Crystal; Symmetry; Case; expt.; Theory; Result
BaCu2S2; Pnma; -; -; DD-r²SCANH with spin-orbit coupling; minimum direct energy gap less the fundamental gap with the dielectric-dependent hybrid DD-r²SCANH 0.00 eV
Ca2LaRh; Cmcm; (041)-oriented surface; -; DFT-r2SCAN; surface energy σ 0.6 J m-2
Ba2CaC6O6N6; R-3; -; -; Meep, on r²SCAN with the gap of HSE06; "wire-grid polarizer extinction ratio at 193 nm 35.4 dB; WGP transmission T (λ = 193 nm) 20 %"
RaNb8O14; Pbam; -; -; r²SCAN's bands fitted to HSE06's (with spin-orbit coupling); input bandgap (HSE06+SOC) 0.86 eV
Ta3BN2; Immm; -; -; DFT-r2SCAN; "ρ 14.46 g/cc; formation energy with respect to competing phases 231 meV atom⁻¹; cohesive energy E_c 7.53 eV per atom; DOS at the Fermi level 0.29 per eV per atom"
Zr3Co3Al; Cmcm; -; -; DFT-r2SCAN; ΔH_f -0.3 eV per atom
AgCuHgGeSe4; I-4; temperature: 300; -; DFT-HSE06; "largest principal value of the lattice thermal conductivity tensor at 300 K (HSE06, phonon BTE) 0.81 W m-1 K-1; average isotopically pure lattice thermal conductivity at 300 K (BTE, HSE06) 0.81 W m-1 K-1; τ_4ph⁻¹/τ_tot⁻¹ for heat-carrying phonons at T = 300 K (HSE06, Boltzmann equation) 30.0 %; mean free path above which phonons carry half of the heat at 300 K (Boltzmann transport, HSE06) 54.8 nm; κ_ph(300 K) along a from HSE06 Boltzmann transport calculations 0.80 W m-1 K-1; bb component of the lattice thermal conductivity tensor at 300 K (BTE with HSE06 force constants) 0.80 W m-1 K-1"
RbPd4S2; Cmmm; -; -; DFT-r2SCAN; computed energy band gap 0.0 eV
LuFe2; P63/mmc; -; -; r²SCAN+DMFT at 600 K with a fixed double counting; "light transmittance τ_v (metal film, thickness 10 nm, DMFT) 23 %; E_g from paramagnetic DMFT optics 0.0 eV; DMFT optical conductivity integrated up to 0.5 eV, normalized to the band-structure value 90 %; DMFT-calculated linear absorption coefficient for 5000 nm light 27.7 per μm; reflectance at a wavelength of 5000 nm from dynamical mean-field theory 84 %; DMFT solar absorptance of a flat surface 36.5 %"
dimolybdenum carbide; P-31m; -; -; r²SCAN+rVV10; "plasma frequency anisotropy ω_p,mid/ω_p,max along the principal axes 1; solar-weighted absorptance of a planar surface 38 %; light transmittance τ_v of a layer of thickness 10 nm under daylight illumination 18 %; quasi-static Q_LSPR (−ε_1/ε_2) at 633 nm 0.00; reflectance R at λ = 633 nm 57 %; polarization-dependent reflectance difference (633 nm) 3 points"
moncheite (platinum ditelluride); -; -; formation enthalpy -81 kJ/mol (powder, 298.15 K, calorimetry); DFT-r2SCAN; ΔH_f -0.4 eV per atom
Ba3Ag3Au2; P-62m; -; -; r²SCAN, intrinsic part, bands filled at 300 K; "intrinsic spin Hall conductivity calculated with r²SCAN 114 ħ/e S/cm; unconventional spin Hall conductivity (r²SCAN, spin polarisation along the spin flow) 124 ħ/e S/cm"
MgHgSeS; P3m1; -; -; r²SCAN+rVV10; net magnetization 0.0 μB per atom
Hf2Se3S3; Pm; -; -; Boltzmann equation in r²SCAN+D4; "off-diagonal fraction κ_OD/κ_L at 300 K (BTE, r2SCAN) 1.09 %; average lattice thermal conductivity at 300 K from the Boltzmann transport equation with r2SCAN 8.09 W m-1 K-1; mode-averaged phonon linewidth normalized by frequency at 300 K in r2SCAN with van der Waals corrections 1.1 %; worst-direction phonon thermal conductivity k_ph at 300 K (Boltzmann transport, r2SCAN) 0.88 W m-1 K-1; ratio of the largest to the smallest principal lattice thermal conductivity at 300 K in r2SCAN with van der Waals interactions 18.6"
ZnSc2Se4; Fd-3m; -; -; DFT-r2SCAN; "ρ 4.70 g/cc; formation energy with respect to competing phases 14 meV atom⁻¹; cohesive energy E_c 4.44 eV per atom"
Cu2Al2SeS3; C2; -; -; DD-r²SCANH with spin-orbit coupling; minimum direct energy gap less the fundamental gap with the dielectric-dependent hybrid DD-r²SCANH 0.00 eV
Ba3Sn2; P43212; -; -; r²SCAN+rVV10 with the gap of HSE06, with independent particles; "film extinction coefficient at 365 nm 2.44; 365 nm refractive index (RI) of the film 2.34"
FeSi-type ruthenium monosilicide; P213; -; -; Boltzmann transport at a constant relaxation time (r²SCAN's bands fitted to HSE06's, with spin-orbit coupling); N_v*K* at 600 K for a hole density of 10²¹ cm⁻³ 2.7
cubic perovskite lead titanium oxide; -; -; PbTiO3 (distorted CaTiO3 type, P4mm): formation enthalpy -286.5 kcal/mol, or -2.485 eV/atom (298 K); DFT-r2SCAN; ΔH_f -2.5 eV per atom
Ag2GaAlTe4; I-4; temperature: 300; -; Boltzmann equation in the hybrid HSE06; "average κ_L at 300 K (HSE06, BTE) 2.00 W m-1 K-1; lattice thermal conductivity along the least conductive direction at 300 K (BTE, HSE06) 1.95 W m-1 K-1; κ_ph anisotropy ratio (max/min, 300 K, HSE06-BTE) 1.04; avg. phonon linewidth/frequency (300 K, BTE, HSE06) 2.36 %"
K3GaF6; Fm-3m; -; -; r²SCAN+rVV10; ΔH_f -3.1 eV per atom
KAuS2; P4/mbm; -; -; DFT-HSE06; computed energy band gap 2.0 eV
NaSn; I41/acd; -; -; AMSET without the carriers' screening of phonons (r²SCAN's bands fitted to HSE06's, with spin-orbit coupling); "p-type Seebeck coefficient S (10¹⁹ cm⁻³, 600 K, AMSET) 355 uV/K; 1/τ_POP (holes, pure crystal, 600 K) 43.6 per ps; ratio of POP to total scattering rate for holes in the pristine crystal at T = 600 K 88 %; AMSET electrical conductivity at 600 K for a hole concentration of 10¹⁹ cm⁻³ 145 S/cm"
Sc6As5Te; C2/m; -; -; DFT-r2SCAN; "ρ 5.02 g/cc; formation energy with respect to competing phases 14 meV atom⁻¹; cohesive energy E_c 4.97 eV per atom; DOS at the Fermi level 0.20 per eV per atom"